Simulation summary

At the HSE06 level, K3As in P63/mmc shows a calculated largest energy gap near the Fermi level of 0.792 eV and a calculated E<sub>LUMO</sub> − E<sub>HOMO</sub> of 0.792 eV. At the HSE06@PBE level, Si<sub>4</sub>O<sub>7</sub>N in P1, no. 1 (close pair) shows a calculated largest energy gap near the Fermi level of 3.592 eV, a calculated E<sub>LUMO</sub> − E<sub>HOMO</sub> of 1.134 eV, a net spin magnetic moment per cell of 2 μB and a maximum local spin moment of 0.329 μB. According to PBEsol+D3(BJ), a neutral O-site vacancy in CaO in I4/mmm, no. 139 (under +3% of biaxial strain in the (001) plane, 32-atom cell) has a calculated largest energy gap near the Fermi level of 2.443 eV and a calculated E<sub>LUMO</sub> − E<sub>HOMO</sub> of 0.547 eV. As measured, undoped CaO (rocksalt, Fm-3m) has a band gap of 6.9 eV. According to HSE06@PBE, a neutral As antisite on the Al site in cubic AlAs (32-atom cell) has a calculated largest energy gap near the Fermi level of 0.765 eV and a calculated E<sub>LUMO</sub> − E<sub>HOMO</sub> of 0.765 eV. Experimentally, undoped AlAs (zincblende, F-43m) has a band gap of 2.13 eV (300 K). According to LAK, a neutral As-site vacancy in ordered AlP<sub>0.75</sub>As<sub>0.25</sub> in R3m, no. 160 (32-atom cell) has a calculated largest energy gap near the Fermi level of 1.203 eV and a calculated E<sub>LUMO</sub> − E<sub>HOMO</sub> of 0.000 eV. At the PBE level, a neutral Si vacancy (site 1 of 2) in GeSi5N8 in I-4 (28-atom cell) shows a calculated largest energy gap near the Fermi level of 2.816 eV and a calculated E<sub>LUMO</sub> − E<sub>HOMO</sub> of 0.000 eV. At the TPSS level, Ba2ZrPbO6 in Fm-3m shows a calculated largest energy gap near the Fermi level of 2.276 eV and a calculated E<sub>LUMO</sub> − E<sub>HOMO</sub> of 2.276 eV. At the PBEsol level, F substituting for O in anatase-type SnO2 in I41/amd (1 in 20) shows a calculated largest energy gap near the Fermi level of 1.185 eV and a calculated E<sub>LUMO</sub> − E<sub>HOMO</sub> of 0.000 eV. When undoped SnO2 (P42/mnm) is measured, the band gap is 3.6 eV (300 K, optical).